First-principles data

When a (100)-oriented YCeAg2Se4 surface in C2/m, monoclinic (12.3 Å film) is calculated with PBEsol, the net magnetic moment μ is 0.12 μB per atom. When the neutral O vacancy (site 4 of 5) in NbTaO5 in Pm, monoclinic (28-atom cell) is calculated with PBEsol, the theoretical maximum gap around the Fermi energy is 1.686 eV and the theoretical highest occupied to lowest unoccupied eigenvalue gap is 0.000 eV. We ran PBEsol on SnGe in R3m, rhombohedral and found that its mean density of states in a window of roughly ±0.4 eV centred on E_F is 0.168 states/eV per atom. We ran PBEsol on a (10-10)-oriented wurtzite mercury telluride surface (12.0 Å film) and found that its surface energy per unit area is 0.16 J/m². We ran PET-MAD-S 1.6 (machine-learned potential) on titanium (Ti) in P6/mmm, hexagonal and found that its volume per atom is 17.1 Å³/atom. Measurements on Ti (P63/mmc) find a volume of 17.66 Å³/atom (diffraction). When the (110) face of sinoite (disilicon dinitride oxide) (9.4 Å film) is calculated with PBEsol, the ionization energy is 6.73 eV. We ran PBEsol on a (110)-oriented rock-salt cesium chloride surface in Fm-3m, cubic (7.5 Å film) and found that its ionization energy is 5.31 eV. Experiment gives CsCl (Pm-3m) an ionisation energy of 7.71 eV (photoelectric threshold). We ran r2SCAN on the (010) surface of In2AlP2As in Cm (4.1 Å film) and found that its average nearest-neighbor distance is 2.387 Å, its height difference between the highest and lowest nuclei in the film is 2.726 Å and its minimum nearest-neighbour distance is 2.287 Å.